Calculations on ordered In0.5Ga0.5Sb (P3m1, No. 156) (-2.4% biaxial strain in the (10-10) plane) with DFT-LDA yield a strain energy per atom of 11.47 meV/atom and a mean in-plane stress σ∥ (positive = tensile) of -2.480 GPa. With DFT (PBE), we obtain for β-quartz germanium dioxide an electron effective mass of 0.38 m_0. Calculations on ordered GeS1.5Se0.5 (Imm2, No. 44) with MACE-MPA-0 (machine-learned potential) yield a minimum optical phonon frequency ω_min at the Γ point (imaginary modes negative) of 77.14 cm^-1. With DFT (PBEsol), we obtain for elpasolite Cs2LiYCl6 (Fm-3m) (-1% uniaxial strain along [110]) a minimum optical phonon frequency ω_min at the Γ point (imaginary modes negative) of 40.99 cm^-1, an average electronic part of the relative permittivity of 3.078 and a static refractive index n(0) averaged over directions of 1.754. As measured, unstrained Cs2LiYCl6 (Fm-3m) has a refractive index of 1.81 (at 305 nm). Calculations on Al2AsP (P3m1) (P3m1 order with 33% unlike pairs) with DFT (r2SCAN) (remark: doubtful: it includes the strain energy of another functional's geometry) yield an E_f of -0.68 eV/atom. Calculations on TaW2Mo intermetallic (P2/m, No. 10) with SevenNet-0 (machine-learned potential) yield a V/N of 16.6 Å3/atom. With SevenNet-l3i5 (machine-learned potential), we obtain for CoPt2NiAl4 intermetallic (Pm, No. 6) a V/N of 13.5 Å3/atom. Calculations on Ta2Nb2V3N7 (tantalum niobium vanadium nitride) (C2/m, No. 12) (+2.4% biaxial strain in the (001) plane, other dimensions held) with DFT (PBEsol) yield a calculated band-gap energy of 0.00 eV. With rigid-ion Morse (force field), we obtain for GeTiO4 (P-3m1, No. 164) (+2.25% uniaxial strain along [11-20]) a strain energy per atom of 2.826 meV/atom and a uniaxial stress (+ tensile, − compressive) of 1.828 GPa. Calculations on Ge3Si7 (R3m) with hybrid DFT (HSE06) yield a calculated minimum direct band gap of 1.838 eV. Calculations on Ni2AuSn intermetallic (Cmcm, No. 63) with PET-MAD-S 1.6 (machine-learned potential) yield a V/N of 14.5 Å3/atom. Calculations on CaCoOS (Cmcm, No. 63) with DFT (PBE) yield an E_f of -1.39 eV/atom. With PBE+D3(BJ), we obtain for Bi2Sr2MgCu2O8 (I4/mmm, No. 139) (at 1.5 GPa) (remark: doubtful) an average DOS within approximately ±0.4 eV of the Fermi level of 0.164 states/eV per atom. Calculations on MgZn2O3 (magnesium zinc oxide) (Imm2, No. 44) with PBE0@PBE yield a calculated minimum direct band gap of 3.982 eV. Measurements on MgZn2O3 (alloy, P63mc) find a band gap of 3.99 eV (film, optical transmission). Calculations on CoNi3B2 (cobalt nickel boride) (Fmm2, No. 42) with DFT (PBE) yield a first-shell Co bond distance (max.) of 2.712 Å. Calculations on Sn2SiC (Cm, No. 8) (on the lattice of Ge2SiC) with DFT (r2SCAN) yield a nearest-neighbor distance averaged over all atoms of 2.111 Å and a mean first-shell distance at the Sn site of 2.480 Å. Calculations on InAlO3 (indium aluminum oxide) (R32, No. 155) (+1.5% uniaxial strain along [1-100]) with DFT (PBEsol) yield a lattice parameter a of 5.243 Å, a c lattice constant of 13.56 Å, a D_calc of 5.920 g cm⁻³, a nearest-neighbor distance averaged over all atoms of 1.970 Å, a minimum distance from O to its nearest neighbors of 1.915 Å and a first-shell O bond distance (max.) of 2.090 Å. With DFT (PBE), we obtain for ordered CdS0.5Se0.5 (P3m1, No. 156) (+0.75% uniaxial strain along [0001]) (remark: without LO-TO splitting) a highest-frequency Γ mode without LO–TO splitting of 246 cm^-1. With DFT-LDA, we obtain for ordered Hf0.5Ti0.5B (P21/m, No. 11) (-1% biaxial strain in the (001) plane) a calculated band-gap energy of 0.00 eV. With PBE+U, we obtain for MnFe2B2O6 (Pnnm, No. 58) a lattice parameter a of 4.651 Å, a unit-cell edge length b of 5.701 Å and a c lattice constant of 8.631 Å. Calculations on zinc thiogallate (P-42m, No. 111) with DFT (PBEsol) yield a V/N of 20.2 Å3/atom. Calculations on ordered Sr0.5Ca0.5Zr0.5Ti0.5O3 (F-43m, No. 216) with PW91 yield a calculated minimum direct band gap of 2.452 eV. Calculations on CrTi2HfN4 (chromium titanium hafnium nitride) (Pmmm, No. 47) with DFT (PBEsol) yield a total magnetic moment per atom of 0.22 μ_B/atom. With PBE0@PBE, we obtain for zinc-blende HfC (F-43m) (remark: doubtful: the step to a band edge, which was taken from another method's bands, may not hold here) a calculated minimum direct band gap of 1.668 eV. With DFT (PBEsol), we obtain for MgZn5STe5 (P3m1, No. 156) an orientationally averaged effective hole mass (harmonic average) of 0.261 m_0, a G_Hill of 19.98 GPa, a Young's modulus (Voigt–Reuss–Hill average) of 52.82 GPa, a second-order elastic constant C11 of 77.38 GPa and a second-order elastic constant C12 of 36.76 GPa. Calculations on TaNb3As2Sb2 (Pmm2) with DFT (r2SCAN) yield an E_f of -0.42 eV/atom. Calculations on Cd3S2Se (I-4m2) with PET-OMat-S (machine-learned potential) yield a second-order elastic constant C44 of 23.83 GPa, a Poisson's ratio (Voigt–Reuss–Hill average) of 0.350, a polycrystalline longitudinal elastic wave velocity vl of 3.861 km s⁻¹, an aggregate shear-wave velocity VS of 1.855 km s⁻¹ and a Debye temperature from elastic constants of 206.1 K. Calculations on Fe2Co2Ni intermetallic (R3m, No. 160) (-3% biaxial strain in the (0001) plane) with DFT (PBE) yield a total magnetic moment per atom of 1.71 μ_B/atom. Calculations on Hf3Al3C5 (hafnium aluminum carbide) (P63/mmc, No. 194) (+0.5% biaxial strain in the (0001) plane) with DFT (PBEsol) yield a strain component in the direction normal to (0001) of -0.255 %. With RPBE, we obtain for Y2MnFePb2 (P-4m2) a V/N of 24.6 Å3/atom. Calculations on Ag2MnSnS4 (silver manganese tin sulfide) (I-42m, No. 121) with revTPSS yield a calculated band-gap energy of 0.00 eV. In the lab, Ag2MnSnS4 (monoclinic) shows a band gap of 2.0 eV. With DFT (PBE), we obtain for Al5PAs2Sb2 (Cm) (+2.4% uniaxial strain along [001], other dimensions held) a strain energy per atom of 5.401 meV/atom and a uniaxial stress (+ tensile, − compressive) of 2.813 GPa.